rhombohedral PbZrO3 (lead zirconium oxide) [R-3] / r2SCAN (remark: doubtful: two programs disagree under PBEsol) / lattice thermal conductivity (κxx + κyy + κzz)/3 at 300 K: 5.848 W/(m K) / κ_lat ⊥ c at 300 K: 8.222 W/(m K) / isotopically pure lattice thermal conductivity κ_pure at 300 K, averaged over x, y and z: 5.869 W/(m K) [experiment: PbZrO3 (Pbam): thermal conductivity 0.0136 W/(cm K), or 1.36 W/(m K) (ceramic, 345.2 K, 74.5% dense, measured in vacuum)]
rhombohedral In7NAs6 [R3m] / r2SCAN / E_form: -0.24 eV atom⁻¹
orthorhombic PtCuPTe2 [Cmc21] / PET-OMAD-S (machine-learned potential) / frequency of the lowest Γ-point optical mode (negative values denote imaginary frequencies): 44.01 cm^-1
tetragonal Ba2ScAuO4 (barium scandium gold oxide) [P4/mmm] / MACE-MPA-0 (machine-learned potential) / frequency of the lowest Γ-point optical mode (negative values denote imaginary frequencies): 60.61 cm^-1
Mg4NiRh [Cmmm] / r2SCAN / longest Rh bond length in the first coordination shell: 2.647 angstrom
Mg4BiAsN6 [Cm] / LAK (remark: doubtful: it includes the strain energy of another functional's geometry) / E_form: -0.42 eV atom⁻¹
orthorhombic ordered Ga0.8Al0.2Sb [Imm2] / LDA / E_form: -0.12 eV atom⁻¹
orthorhombic ScHfB4 (scandium hafnium boride) [Immm] / SevenNet-l3i5 (machine-learned potential) (remark: without LO-TO splitting) / ω_max(Γ): 753 cm^-1
orthorhombic Ta-Mo-Ru-Pt compound TaMoRuPt [Ama2] / HSEsol+SOC / computed energy gap: 0.00 eV
rhombohedral Cs4ZnP2 (cesium zinc phosphide) [R-3m] / PBEsol / atomic volume: 40.9 Å³ per atom
tetragonal La2ZnO4 (lanthanum zinc oxide) [I4/mmm] / vdW-DF2 / atomic volume: 16.0 Å³ per atom
rhombohedral Ti3N (titanium nitride) [R-3c] / PBEsol / atomic volume: 13.4 Å³ per atom
rhombohedral ordered Sr0.5Ca0.5O [R-3m] / MN15-L / average electron effective mass: 0.52 m_e
cubic Sc-Ni-Ag compound ScNi4Ag [F-43m] / r2SCAN / frequency of the lowest Γ-point optical mode (negative values denote imaginary frequencies): 136.4 cm^-1
calcite-type gallium orthoborate [R-3c], ε_[0001] = +1.6%, uniaxial / PET-MAD-S 1.6 (machine-learned potential) / strain energy Es: 1.714 meV/atom / longitudinal stress in uniaxial tension (+) or compression (−): 3.956 GPa
cubic HgO (mercury oxide) [Pm-3n] / r2SCAN+D3(BJ)-ATM / atomic volume: 21.6 Å³ per atom [experiment: HgO (Imm2): volume 16.13 Å³/atom (diffraction)]
Al4PAs3 [P-4m2] / r2SCAN / bulk elastic modulus: 80 GPa
triclinic Pd-Pt-In compound Pd7PtIn4 [P-1] / SevenNet-0 (machine-learned potential) / E_form: -0.50 eV atom⁻¹
tetragonal Ca-La-Cu compound Ca2LaCu [P4mm] / PBEsol / density of states within about 0.2 eV of the Fermi energy: 1.262 states/eV per atom / mean Fermi velocity ⟨vF⟩: 2.194 10⁵ m/s / arithmetic mean of the Voigt and Reuss shear moduli: 15.40 GPa / polycrystalline Young's modulus (Hill): 38.91 GPa / stiffness matrix element C11: 55.72 GPa / stiffness matrix element C12: 12.97 GPa
Nb6IrPd [I4/mmm] / PET-OMat-S (machine-learned potential) / E_form: -0.19 eV atom⁻¹
rhombohedral Zr-Ir-Ga compound Zr2Ir3Ga2 [R-3m] / PBEsol / computed energy gap: 0.00 eV
C49 zirconium disilicide, under 3 GPa pressure / r2SCAN / computed energy gap: 0.00 eV [experiment: ZrSi2 (Cmcm) at ambient pressure: band gap 0 eV (metallic, no gap)]
trigonal CaCu2Te2 (calcium copper telluride) [P-3m1] / HSE06 / frequency of the lowest Γ-point optical mode (negative values denote imaginary frequencies): 37.06 cm^-1
AuCd-type MoPt / HSE06 / E_form: -0.38 eV atom⁻¹
D022 VNi3 [I4/mmm], (001)-plane biaxial strain: +1.5%, cell clamped out of plane / r2SCAN / frequency of the lowest Γ-point optical mode (negative values denote imaginary frequencies): 198.3 cm^-1
orthorhombic Mo-Ag compound MoAg3 [Pmmm] / SG4 (remark: doubtful) / mean Fermi velocity ⟨vF⟩: 3.505 10⁵ m/s
zinc blende indium monoantimonide, under 1 GPa pressure / PBEsol / atomic volume: 33.9 Å³ per atom [experiment: InSb (F-43m) at ambient pressure: volume 33.98 Å³/atom (diffraction)]
SiGe3 [Imm2] / PBEsol / E_form: 0.02 eV atom⁻¹
Nb2CSeTe [Cm] / HSE06+D3(BJ) / density of states within about 0.4 eV of the Fermi energy: 0.164 states/eV per atom
orthorhombic Sr2Mg3O5 (strontium magnesium oxide) [Immm], ε_[001] = +1.6%, uniaxial / PBEsol / atomic volume: 12.9 Å³ per atom
trigonal Hf6N2O [P-31m] / PBEsol (remark: doubtful: two programs disagree under PBEsol) / E_form: -1.49 eV atom⁻¹
monoclinic Mo-Cu compound MoCu [P21/m] / r2SCAN / E_form: 0.18 eV atom⁻¹